Q: What does GGA-PBEsol give for SrYSc4Ga2Si2S2 [#59]?
A: The rigidity modulus is 58 GPa and the Young's modulus of elasticity is 141 GPa.

Task: estimate the r²SCAN result for AlB2-type scandium diboride.
Answer: rigidity modulus 204 GPa and Young's modulus of elasticity 455 GPa
Experimentally, it has a Young's modulus of 480 GPa (experiment quoted from Levchenko et al.).

Task: estimate the r²SCAN result for C54 titanium disilicide.
Answer: rigidity modulus 122 GPa and Young's modulus of elasticity 288 GPa
Experimentally, it has a shear modulus of 116.9 GPa (single crystal, Hill average of Nakamura's measured elastic constants) and a Young's modulus of 255.6 GPa (ceramic, 293 K, hot pressed, grain size 20-30 um).

Q: What does r²SCAN give for Co4NiPt4 [#63]?
A: The rigidity modulus is 75 GPa and the Young's modulus of elasticity is 199 GPa.

Q: What does r2SCAN+U give for CaFe15InSi15O48 [#1]?
A: The rigidity modulus is 43 GPa and the Young's modulus of elasticity is 112 GPa.

Task: estimate the r2SCAN+rVV10 result for CsAgHfSe2S [#62].
Answer: rigidity modulus 21 GPa and Young's modulus of elasticity 53 GPa

Q: What does r²SCAN give for CsSc2ThTe2 [P-3m1]?
A: The rigidity modulus is 19 GPa and the Young's modulus of elasticity is 49 GPa.

Task: estimate the r2SCAN+rVV10 result for CsLi4AlAs2S [#64].
Answer: rigidity modulus 27 GPa and Young's modulus of elasticity 63 GPa

Q: What does r²SCAN give for LaCu3Al2 [#65]?
A: The rigidity modulus is 55 GPa and the Young's modulus of elasticity is 139 GPa.

Q: What does r2SCAN+rVV10 give for LiSr4SbS3 [P63/mmc]?
A: The rigidity modulus is 34 GPa and the Young's modulus of elasticity is 82 GPa.

Task: estimate the r2SCAN+U result for vanadium(II) phosphate (V3(PO4)2) [#166].
Answer: rigidity modulus 89 GPa and Young's modulus of elasticity 225 GPa

Task: estimate the r²SCAN result for Th4ZrAgIn2 [#140].
Answer: rigidity modulus 29 GPa and Young's modulus of elasticity 77 GPa